According to GW (G0W0@PBE), rock-salt CaTe has a calculated smallest direct gap of 4.020 eV.
According to hybrid DFT (HSE06), half-Heusler ScNiSb has a calculated smallest direct gap of 1.667 eV.
At the hybrid DFT (HSE06) level, Cu2O (space group Pn-3m) shows a calculated smallest direct gap of 2.099 eV. Experiment gives Cu2O (Pn-3m) a band gap of 2.1 eV (298 K).
According to GW (G0W0@PBE), BaHgO2 (space group R-3m) (-1.5% equibiaxial strain in (0001), other strain components zero) has a calculated smallest direct gap of 4.395 eV.
According to WC, ordered Cd0.5Zn0.5S0.5Se0.5 (space group P3m1) has a calculated smallest direct gap of 0.692 eV. In experiments on Cd0.5Zn0.5S0.5Se0.5 (wurtzite, P63mc), the band gap is 2.43 eV (film, 300 K, optical transmission).
According to DFT (PBE), B2NP (space group P3m1) (-0.75% equibiaxial strain in (0001)) has a calculated smallest direct gap of 0.919 eV.
According to HSE06@PBE, marcasite-type RuAs2 (space group Pnnm) (-2.25% biaxial strain in the (100) plane) has a calculated smallest direct gap of 1.301 eV.
At the DFT (r2SCAN) level, CdO (space group Fm-3m) (at 4 GPa) (remark: doubtful) shows a calculated smallest direct gap of 1.614 eV. As measured, CdO (cubic, Fm-3m) at ambient pressure has a smallest direct gap of 2.27 eV.
At the r2SCANh level, PbHgO2 (space group R-3m) shows a calculated smallest direct gap of 2.672 eV.
At the GW (G0W0@PBE) level, rock-salt BaSe (space group Fm-3m) (-0.5% equibiaxial strain in (001)) shows a calculated smallest direct gap of 3.229 eV. Measurements on unstrained BaSe (NaCl type, Fm-3m) find a smallest direct gap of 3.66 eV (single crystal, 2 K, direct gap at X point).
At the B3LYP level, InAl2As3 (space group I-4m2) shows a calculated smallest direct gap of 2.240 eV.
At the GW (G0W0@PBE) level, rutile SnO2 (space group P42/mnm) (+1.5% equibiaxial strain in (001)) shows a calculated smallest direct gap of 2.070 eV. Experiment gives unstrained SnO2 (rutile, P42/mnm) a band gap of 3.5 eV.
At the HSE06@PBE level, cubic SrCl2 (+3% equibiaxial strain in (001)) shows a calculated smallest direct gap of 6.598 eV. Experiment gives unstrained SrCl2 (Fm-3m) a band gap of 7.5 eV.
According to hybrid DFT (HSE06), K2Te (space group Fm-3m) (+2% equibiaxial strain in (001), other strain components zero) has a calculated smallest direct gap of 2.835 eV.
According to BLYP, CaZn2P2 (space group P-3m1) (uniaxial [0001] strain of -3%, laterally clamped) has a calculated smallest direct gap of 0.674 eV.
At the GW (G0W0@PBEsol) level, zinc-blende CdS (space group F-43m) (under 2 GPa) shows a calculated smallest direct gap of 1.978 eV. Experimentally, CdS (sphalerite, F-43m) at ambient pressure has a band gap of 2.42 eV (298 K).
At the hybrid DFT (HSE06) level, rock-salt BaS shows a calculated smallest direct gap of 3.279 eV. In experiments on it, the smallest direct gap is 3.94 eV (NaCl structure, 2 K, at X).
According to DFT (PBEsol), MgSiS3 (space group R-3) has a calculated smallest direct gap of 1.818 eV.
At the DFT (PBE) level, CdGeP2 (space group I-42d) (fixed ZnGeP2 cell) shows a calculated smallest direct gap of 1.486 eV. Experimentally, unstrained CdGeP2 (I-42d) has a band gap of 1.8 eV.
At the HSE06@PBE level, cubic ZnS (+0.5% [111] uniaxial strain) shows a calculated smallest direct gap of 3.374 eV. Measurements on unstrained ZnS (sphalerite, F-43m) find a band gap of 3.6 eV.
According to PBE0, zinc-blende AlSb (+1% equibiaxial strain in (001)) has a calculated smallest direct gap of 2.897 eV. Experimentally, unstrained AlSb (zincblende, F-43m) has a smallest direct gap of 2.3 eV (295 K, critical point E0, electroreflectance).
At the LAK level, cubic InP (space group F-43m) (-1% [111] uniaxial strain) shows a calculated smallest direct gap of 1.335 eV. As measured, unstrained InP (F-43m) has a band gap of 1.35 eV (300 K).
According to B3PW91, sphalerite ZnSe (under 0.5 GPa) has a calculated smallest direct gap of 2.591 eV. Experimentally, ZnSe (F-43m) at ambient pressure has a band gap of 2.7 eV (bulk).
According to DFT (PBEsol), Sc2GaN3 (space group Immm) (fixed Sc2InN3 cell) has a calculated smallest direct gap of 1.595 eV.
According to DFT (LDA), cubic Li2S (-3% [111] uniaxial strain) has a calculated smallest direct gap of 4.130 eV.
At the GW (G0W0@PBEsol) level, CuAu-ordered In0.5Ga0.5P shows a calculated smallest direct gap of 1.682 eV. Measurements on In0.5Ga0.5P (alloy, F-43m) find a band gap of 1.9 eV (295 K).
At the GW (G0W0@PBE) level, LiF (space group Fm-3m) (+0.5% biaxial strain in the (111) plane) shows a calculated smallest direct gap of 13.43 eV. When unstrained LiF (Fm-3m) is measured, the band gap is 14.2 eV (single crystal, direct).
According to r2SCAN+D3(BJ), LiCaF3 (space group Pm-3m) has a calculated smallest direct gap of 7.449 eV.
At the vdW-DF-cx level, Sr2NH (space group R-3m) (+2.4% uniaxial strain along [11-20]) shows a calculated smallest direct gap of 1.819 eV.
At the HSE06@PBE level, CdCN2 (space group R-3m) shows a calculated smallest direct gap of 3.595 eV.
According to HSE06@PBE, InCl (space group Cmcm) has a calculated smallest direct gap of 1.529 eV.
According to GW (G0W0@PBE), 2H-SnS2 (under 1.5 GPa) has a calculated smallest direct gap of 2.323 eV. In the lab, SnS2 (P-3m1) at ambient pressure shows a smallest direct gap of 2.88 eV (optical measurement).